DFT results

When Mg2Cd4ZnS7 (R3m) (on the lattice of Mg2Cd4ZnSe7) is calculated with DFT (PBEsol), the computed energy band gap is 1.09 eV.

We ran HSE12s on tetragonal BaMn$_{2}$Sb$_{2}$ (I4/mmm) (uniaxial strain ε = +3% along [100]) (remark: not the ground state) and found that its computed energy band gap is 0.00 eV. As measured, unstrained BaMn2Sb2 (tetragonal ThCr2Si2-type, I4/mmm) has a band gap of 0.41 eV (four-probe electrical resistivity).